crystal	symmetry	system	functional	remark	result	measured
ScB3N4	P-43m, #215	-	DFT (PBE)	-	computed bandgap 2.9 eV	-
Mn6NiAlC2	P4/mmm, #123	-	DFT (PBEsol)	-	D(E) averaged from about 0.2 eV below to about 0.2 eV above E_F 0.922 states/eV per atom; spin polarization near E_F -1.75 %; modulus of rigidity (Hill average) 115.5 GPa; isotropic Young's modulus in the Voigt–Reuss–Hill (VRH) scheme 290.2 GPa; elastic tensor component C11 451.1 GPa; elastic tensor component C12 82.44 GPa	-
InGaAl2Se6	Cm, #8	+2.4% equibiaxial strain in (001), other strain components zero	DFT-LDA	doubtful	hole effective mass (harmonic mean over directions) 0.707 m_e	-
Au9InSn2	P2	+3.6% biaxial strain in the (001) plane	WC	-	D(E) averaged from about 0.4 eV below to about 0.4 eV above E_F 0.333 states/eV per atom	-
GeSe	-	sheet, -1.5% biaxial strain in its plane	hybrid DFT (HSE06)	-	CBM depth below vacuum 3.1 eV	-
WS2	-	two-dimensional structure	PET-MAD-S 1.6 (machine-learned potential)	-	softest optical mode frequency at q = 0 (negative if unstable) 260.5 cm-1	-
PbCuTiO4	I4mm, #107	-	SevenNet-0 (machine-learned potential)	without LO-TO splitting	top zone-centre optical mode 640 cm-1	-
Na2Si2Se5	Cmcm, #63	biaxially strained by -0.75% in the (100) plane	DFT (PBEsol)	-	computed bandgap 2.4 eV	-
calcio-olivine (Ca2SiO4)	-	biaxially strained by -3% in the (001) plane	DFT (PBEsol)	-	average volume per atom 13 Å³ per atom	unstrained Ca2SiO4 (Pnma): volume = 13.72 Å³/atom (diffraction)
MnFe2CoNi8	Pmm2, #25	uniaxial strain ε = +2.4% along [010]	DFT (r2SCAN)	-	D(E) averaged from about 0.4 eV below to about 0.4 eV above E_F 0.557 states/eV per atom; spin polarization near E_F -42.07 %; highest spin moment of any atom 3.628 μ_B	-
cubic SrZrO3	-	-	DFT (PBE)	without LO-TO splitting	top zone-centre optical mode 538 cm-1	-
Cu2ZnO4	I4_1/amd, #141	biaxially strained by -0.5% in the (100) plane	DFT (PBEsol)	-	average volume per atom 11 Å³ per atom	-
wurtzite InSb	P6_3mc, #186	biaxially strained by +0.8% in the (0001) plane	DFT (PBE)	-	average volume per atom 37 Å³ per atom	unstrained InSb (F-43m): volume = 33.85 Å³/atom (diffraction)
GeSb2Se4	R-3m, #166	-	DFT (r2SCAN)	doubtful: it includes the strain energy of another functional's geometry	total energy with respect to the I-4m2 structure 157.7 meV/atom	-
NbSSe	-	two-dimensional structure, uniaxial ΔL/L_0 = +3% along the in-plane direction orthogonal to a shortest lattice vector	DFT (PBEsol)	-	computed bandgap 0.0 eV	-
Ge3SiO8	C2/m, #12	-2.4% strain along [001], no Poisson relaxation	rev-vdW-DF2	-	conduction-band effective mass 0.30 m_e	-
NiP3	Im-3	-	revPBE	-	enthalpy of formation -0.3 eV/atom	formation enthalpy = -39.318 kcal/mol (298 K)
KCuCrN2	P-4m2	on the lattice of KCuWN2	DFT (PBE)	-	D(E) averaged from about 0.2 eV below to about 0.2 eV above E_F 0.358 states/eV per atom; spin polarization near E_F 99.98 %; highest spin moment of any atom 2.715 μ_B	-
AuLi2AsTe4	P-42m, #111	-	DFT (PBEsol)	doubtful	unit-cell edge length c 6.183 Å	-
orthorhombic SiSe2	Ibam, #72	biaxially strained by +1.5% in the (100) plane	rev-vdW-DF2	-	softest optical mode frequency at q = 0 (negative if unstable) 53.55 cm-1	-
AgInSn	Cm, #8	in the unit cell of CuInSn	DFT-LDA	-	D(E) averaged from about 0.2 eV below to about 0.2 eV above E_F 0.314 states/eV per atom; Fermi-surface average of v_F 11.65 10⁵ m/s	-
Na2AuP	Cmcm, #63	uniaxial strain ε = +0.5% along [001]	PET-MAD-S 1.6 (machine-learned potential)	-	average volume per atom 22 Å³ per atom	-
RuRhAl2	P4/mmm, #123	-	TPSS	-	D(E) averaged from about 0.2 eV below to about 0.2 eV above E_F 0.417 states/eV per atom; Fermi-surface average of v_F 5.377 10⁵ m/s	-
Pb4SnSe5	I4/mmm	-	PET-OMAD-S (machine-learned potential)	without LO-TO splitting	top zone-centre optical mode 134 cm-1	Pb0.8Sn0.2Se (alloy, Fm-3m): highest zone-centre phonon = 49 cm⁻¹ (film, 300 K, infrared reflectance)